{"formula": "Rb2CuTaSe4", "sg": "Fddd", "xc": "r2SCAN+rVV10", "calculated E_g [eV]": 2.24}
{"formula": "Ag2CdSiS4", "sg": "Pmn21", "xc": "GW (G0W0@r2SCAN)", "calculated E_g [eV]": 2.38, "experiment": "band gap = 2.56 eV (powder, diffuse reflectance)"}
{"formula": "orthorhombic Na2Zn2Si2O7", "sg": "No. 20", "xc": "HSE", "calculated E_g [eV]": 5.23}
{"formula": "Co3CuN", "sg": "Pm-3m", "xc": "r²SCAN", "calculated E_g [eV]": 0.00}
{"formula": "orthorhombic BeB2C2", "sg": "No. 59", "xc": "rev-vdW-DF2", "calculated E_g [eV]": 0.22}
{"formula": "monoclinic NaCuS2", "sg": "No. 14", "xc": "HSE", "calculated E_g [eV]": 1.72}
{"formula": "orthorhombic ordered Mg0.75Zn0.25S", "sg": "No. 31", "xc": "TASK", "calculated E_g [eV]": 5.27}
{"formula": "rhombohedral BiAlO3", "sg": "No. 161", "xc": "HSE", "calculated E_g [eV]": 4.06}
{"formula": "cubic Fe2Al3Si", "sg": "No. 227", "xc": "r²SCAN", "calculated E_g [eV]": 0.00}
{"formula": "MnFeCoGe", "sg": "F-43m", "xc": "r²SCAN", "calculated E_g [eV]": 0.00, "experiment": "band gap = 0 eV (metallic, no gap)"}
{"formula": "perovskite barium tin oxide", "xc": "DD-r2SCANH with spin-orbit coupling", "calculated E_g [eV]": 3.54, "experiment": "band gap = 3.1 eV (perovskite)"}
{"formula": "monoclinic NaH5P2O6", "sg": "No. 9", "xc": "HSE", "calculated E_g [eV]": 8.10}
{"formula": "tetragonal lithium calcium silicate", "sg": "No. 121", "xc": "HSE", "calculated E_g [eV]": 7.23}
{"formula": "monoclinic Ga2Si2O7", "sg": "No. 15", "xc": "GW (G0W0@HSE06)", "calculated E_g [eV]": 7.80}
{"formula": "orthorhombic Ba2HOI", "sg": "No. 67", "xc": "HSE", "calculated E_g [eV]": 4.32}
{"formula": "hexagonal Zr4Ti3", "sg": "No. 176", "xc": "r²SCAN", "calculated E_g [eV]": 0.00}
{"formula": "wurtzite beryllia", "sg": "No. 186", "xc": "r²SCAN", "calculated E_g [eV]": 8.55, "experiment": "band gap = 10.6 eV (wurtzite)"}
{"formula": "orthorhombic Sr2PtO3", "sg": "No. 71", "xc": "HSE", "calculated E_g [eV]": 2.06}
{"formula": "monoclinic TeSe5", "sg": "No. 5", "xc": "HSE", "calculated E_g [eV]": 1.37}
{"formula": "CuHg2GaS4", "sg": "I-4", "xc": "HSE", "calculated E_g [eV]": 0.98}
{"formula": "LiNbO3-type manganese metastannate", "xc": "HSE", "calculated E_g [eV]": 1.94}
{"formula": "rhombohedral Mg2ScSbO6", "sg": "No. 146", "xc": "HSE", "calculated E_g [eV]": 5.81}
{"formula": "cubic Bi3ScO6", "sg": "No. 206", "xc": "HSE", "calculated E_g [eV]": 3.25}
{"formula": "Ag3Cu3P2S8", "sg": "P1", "xc": "HSE", "calculated E_g [eV]": 2.34, "experiment": "Ag1.5Cu1.5PS4 (alloy, Pmn21): band gap = 2.37 eV (diffuse reflectance)"}